DFT results

SrO (P-3m1) was studied in revTPSS, where its mean atomic volume equals 17 Å³/atom. Experiment gives SrO (Fm-3m) a volume of 17.01 Å³/atom (diffraction). Within DFT (r2SCAN), intermetallic Zr2W3Re (P4_332, no. 212) is found to have a formation enthalpy of -0.2 eV/atom. Within r²SCAN+rVV10, Na2O2 (P-62m) is found to have a shear modulus of elasticity of 36 GPa and a modulus of elasticity in tension of 91 GPa. Within DFT (r2SCAN), TcSi23O47F (P1, no. 1) is found to have a mass per unit volume of 2.74 g cm⁻³, a decomposition energy (negative if stable) of 51 meV atom⁻¹ and an E_coh per atom of 6.37 eV/atom. Within DFT (r2SCAN), the tantalum carbide Ta4C3 (P6_3/mmc, no. 194) (rich: C) is found to have a γ (most stable face and termination, C-rich limit) of 2.76 J m-2 and a C-rich-limit work function ϕ of the energetically favoured termination of the easiest-to-form face of 4.85 eV. Within DFT (r2SCAN), BaBeSi (P4/nmm) is found to have a mean atomic volume of 27 Å³/atom. He_i in Hf2CN4 (Immm, no. 71) was studied in DFT (r2SCAN), where its change in total cell magnetisation on addition of one helium atom equals 0.00 Bohr magnetons. The (10-10) face of beryllium aluminum carbide BeAl2C2 (P6_3/mmc, no. 194) was studied in DFT (r2SCAN), where its IP equals 4.0 eV.